Q: What does r2SCAN meta-GGA give for Sr2BeZrS5 (Cmc21)?
A: The volume is 22.2 Å³/atom.

Task: estimate the r2SCAN meta-GGA result for intermetallic TiMn$_{2}$Ga$_{5}$ (I4/mmm, No. 139).
Answer: volume 14.5 Å³/atom

Q: What does r2SCAN meta-GGA give for Na$_{3}$LiZr$_{3}$Se$_{8}$ (sodium lithium zirconium selenide) (R$\bar{3}$m, No. 166)?
A: The volume is 24.3 Å³/atom.

Task: estimate the r2SCAN meta-GGA result for LiAgZnF4 (Imma).
Answer: volume 12.7 Å³/atom

Task: estimate the r2SCAN meta-GGA result for RhNaSi$_{2}$O$_{6}$ (C2/c, No. 15).
Answer: volume 10.7 Å³/atom

Task: estimate the r2SCAN meta-GGA result for intermetallic Sc$_{3}$Co$_{2}$Al (P4/mmm, No. 123).
Answer: volume 16.9 Å³/atom

Task: estimate the r2SCAN meta-GGA result for intermetallic Sc$_{6}$IrZn$_{5}$ (Cmmm, No. 65).
Answer: volume 18.1 Å³/atom

Task: estimate the r2SCAN+rVV10 result for Sc$_{5}$SnTe$_{5}$ (scandium tin telluride) (C2/m, No. 12).
Answer: volume 27.1 Å³/atom

Q: What does r2SCAN+rVV10 give for Tl$_{2}$ErYS$_{4}$ (thallium erbium yttrium sulfide) (P2/m, No. 10)?
A: The volume is 25.4 Å³/atom.

Task: estimate the r2SCAN meta-GGA result for GdGa6 (P4/nbm).
Answer: volume 19.1 Å³/atom

Q: What does r2SCAN meta-GGA give for intermetallic BaPdZn$_{6}$ (P4/mmm, No. 123)?
A: The volume is 19.9 Å³/atom.

Task: estimate the r2SCAN meta-GGA result for Sc$_{6}$C$_{2}$S (P$\bar{3}$1m, No. 162).
Answer: volume 19.0 Å³/atom

Q: What does r2SCAN meta-GGA give for intermetallic Mg$_{6}$PdPt (R$\bar{3}$m, No. 166)?
A: The volume is 17.6 Å³/atom.

Task: estimate the r2SCAN meta-GGA result for intermetallic VRhIrZn (Pmm2, No. 25).
Answer: volume 13.5 Å³/atom

Task: estimate the r2SCAN meta-GGA result for Ca$_{3}$Ni$_{6}$PtB$_{2}$ (calcium nickel platinum boride) (R$\bar{3}$m, No. 166).
Answer: volume 13.6 Å³/atom

Task: estimate the r2SCAN+rVV10 result for RbV3Sb5 (P6/mmm).
Answer: volume 26.4 Å³/atom

Q: What does r2SCAN+rVV10 give for vanadium(IV) telluride (R3m, No. 160)?
A: The volume is 26.1 Å³/atom.
When VTe2 (C2/m) is measured, the volume is 24.47 Å³/atom (diffraction).

Q: What does r2SCAN meta-GGA give for YCoRuB2 (I-4m2)?
A: The volume is 13.1 Å³/atom.

Task: estimate the r2SCAN+rVV10 result for AlTeBr (C2/m, No. 12).
Answer: volume 33.2 Å³/atom

Task: estimate the r2SCAN meta-GGA result for ZnSiAs2 (R3m).
Answer: volume 21.8 Å³/atom

Task: estimate the r2SCAN meta-GGA result for AuIn$_{2}$PuO$_{8}$ (gold indium plutonium oxide) (C2/m, No. 12).
Answer: volume 13.4 Å³/atom

Q: What does r2SCAN meta-GGA give for Ca5Ga4Al (P4/mmm)?
A: The volume is 24.5 Å³/atom.

Task: estimate the r2SCAN meta-GGA result for Sr$_{2}$PdAu$_{4}$Ge$_{3}$ (strontium palladium gold germanide) (P$\bar{4}$m2, No. 115).
Answer: volume 21.4 Å³/atom

Q: What does r2SCAN+rVV10 give for Na$_{2}$PaSnTe$_{4}$ (sodium protactinium tin telluride) (P2/m, No. 10)?
A: The volume is 32.1 Å³/atom.